Computed values

AM05 predicts that NiZnSi (P42/mmc) has a mean atomic volume of 14 Å³ per atom. PBEsol predicts that RhSi<sub>2</sub> (Fm-3m) has a lowest q = 0 optical phonon frequency ν<sub>opt</sub> (minus sign if imaginary) of 275.6 cm⁻¹. rVV10 gives HfS3 (P21/m) (+1.5% uniaxial strain along [010]) a mean atomic volume of 21 Å³ per atom. PBEsol gives LuAuSSe (R-3m) (on the lattice of LuAgSSe) (remark: without LO-TO splitting) a maximum zone-center phonon frequency (no LO-TO splitting) of 292 cm⁻¹. r2SCAN gives WS (tungsten monosulfide) (I4<sub>1</sub>md) a ρλ figure of merit for basal-plane transport of 6.982 10⁻¹⁶ Ω m² and a ρλ along the c-axis of 15.58 10⁻¹⁶ Ω m². SOGGA11 predicts that Mo<sub>2</sub>CuAl (P4/mmm) (on the lattice of Ti2CuAl) (remark: without LO-TO splitting) has a maximum zone-center phonon frequency (no LO-TO splitting) of 285 cm⁻¹. HISS gives CuAgGa<sub>4</sub>As<sub>2</sub>S<sub>4</sub> (C222) a mean atomic volume of 21 Å³ per atom. r2SCAN predicts that SrMg2TeO6 (R-3) has a formation enthalpy of -2.3 eV per atom. vdW-DF-cx predicts that Na2LiInBr4Cl2 (P1) (remark: doubtful: it includes the strain energy of another functional's geometry) has a formation enthalpy of -1.6 eV per atom. SevenNet-0 (machine-learned potential) gives BaZrAs<sub>2</sub>O<sub>8</sub> (P-3) a formation enthalpy of -2.2 eV per atom. PET-OMat-S (machine-learned potential) gives LiBeSb (P6<sub>3</sub>mc) a mean atomic volume of 17 Å³ per atom. As measured, LiBeSb (P63mc) has a volume of 16.78 Å³/atom (diffraction). r2SCAN+D3(BJ) predicts that Bi4Se3 (R-3m) (remark: doubtful: two programs disagree under rVV10) has a c lattice constant of 82.36 angstrom. PET-OMAD-S (machine-learned potential) gives MgCu2Sn (Fm-3m) a lowest q = 0 optical phonon frequency ν<sub>opt</sub> (minus sign if imaginary) of 85.33 cm⁻¹. PBEsol gives ordered Sn<sub>0.25</sub>Si<sub>0.625</sub>Ge<sub>0.125</sub> (Pm) a bulk modulus of 73 GPa. HSE06 gives MnGaO<sub>3</sub> (P6<sub>3</sub>/mmc) (remark: doubtful: the run may have ended in a false, metastable or unconverged electronic or spin state) a density of electronic states g(E) within roughly 0.2 eV on either side of the Fermi level of 0.142 states/eV per atom and a spin polarization near E<sub>F</sub> of 100 %. r2SCAN gives RbTlBa2Cl6 (R3) a total (electronic + ionic) dielectric constant of 7. PBEsol gives MgZn3S2Se2 (R3m) (-1% uniaxial strain along [0001]) a total energy per atom referenced to zero strain of 0.680 meV atom⁻¹ and an axial stress under uniaxial loading (tensile positive) of -1.006 GPa. r2SCAN gives Heusler FeCo2Ge (Fm-3m) (+1.6% uniaxial strain along [111], other dimensions held) (remark: without LO-TO splitting) a maximum zone-center phonon frequency (no LO-TO splitting) of 249 cm⁻¹. HSE06 predicts that Pb<sub>5</sub>SnTe<sub>6</sub> (C2/m) (+0.75% biaxial strain in the (100) plane) (remark: without LO-TO splitting) has a maximum zone-center phonon frequency (no LO-TO splitting) of 106 cm⁻¹. r2SCAN predicts that RbIF (I4/mmm) (remark: without LO-TO splitting) has a maximum zone-center phonon frequency (no LO-TO splitting) of 262 cm⁻¹. PBEsol+DMFT gives La<sub>4</sub>Pd<sub>3</sub>O<sub>8</sub> (I4/mmm) a long-time d-shell moment in the paramagnet (maximum over sites) of 0.226 Bohr magnetons, a max. d-shell μ<sub>inst</sub> of 0.946 Bohr magnetons and a quasiparticle mass renormalization of 1.810. r2SCAN predicts that TiNiCuAl (F-43m) has a mean atomic volume of 13 Å³ per atom. PBEsol gives In<sub>2</sub>Al<sub>2</sub>AsSb<sub>3</sub> (Pmm2) a lowest q = 0 optical phonon frequency ν<sub>opt</sub> (minus sign if imaginary) of 39.58 cm⁻¹. SevenNet-l3i5 (machine-learned potential) gives AuAgIn<sub>4</sub> (P4/mmm) a formation enthalpy of -0.1 eV per atom. MACE-MPA-0 (machine-learned potential) predicts that Cd2SnO4 (Pbam) (+1.2% biaxial strain in the (100) plane) has a mean atomic volume of 13 Å³ per atom. In the lab, unstrained Cd2SnO4 (Pbam) shows a volume of 12.51 Å³/atom (diffraction). LDA gives InAt<sub>3</sub> (C2/m) a directional harmonic mean hole mass ⟨1/m<sub>h</sub>*⟩⁻¹ of 0.890 mₑ. r2SCAN predicts that BaPtAl<sub>6</sub> (P4/mmm) has a mean atomic volume of 21 Å³ per atom. MACE-MPA-0+D3(BJ) (machine-learned potential) predicts that Sr<sub>3</sub>SiO<sub>5</sub> (tristrontium silicate) (P-43m) (remark: without LO-TO splitting) has a maximum zone-center phonon frequency (no LO-TO splitting) of 876 cm⁻¹. PET-OMAD-S+D3(BJ) (machine-learned potential) predicts that Cd4Zn2SeS3Te2 (C2) has a bulk modulus of 60 GPa. r2SCAN gives CoPtAl<sub>2</sub> (Pmc2<sub>1</sub>) a volumetric mass density of 9.457 g/cc, an average nearest-neighbor distance ⟨d<sub>NN</sub>⟩ of 2.433 angstrom, a unit-cell edge length a of 4.032 angstrom, a lattice parameter b of 5.168 angstrom, a c lattice constant of 5.191 angstrom and an average Pt-site bond length (11 nearest neighbors) of 2.645 angstrom. PBEsol predicts that CsLaPbF<sub>6</sub> (P3) has a C<sub>13</sub> of 36.33 GPa, a C<sub>33</sub> of 95.17 GPa, a C<sub>44</sub> of 18.88 GPa, a Poisson's ratio (Voigt–Reuss–Hill average) of 0.331, a longitudinal wave speed c<sub>L</sub> in a polycrystal of 3.491 km s⁻¹ and a polycrystalline shear wave velocity of 1.756 km s⁻¹. optB88-vdW predicts that Sn2S3Se (Imm2) (remark: doubtful: it includes the strain energy of another functional's geometry) has a formation enthalpy of -0.5 eV per atom.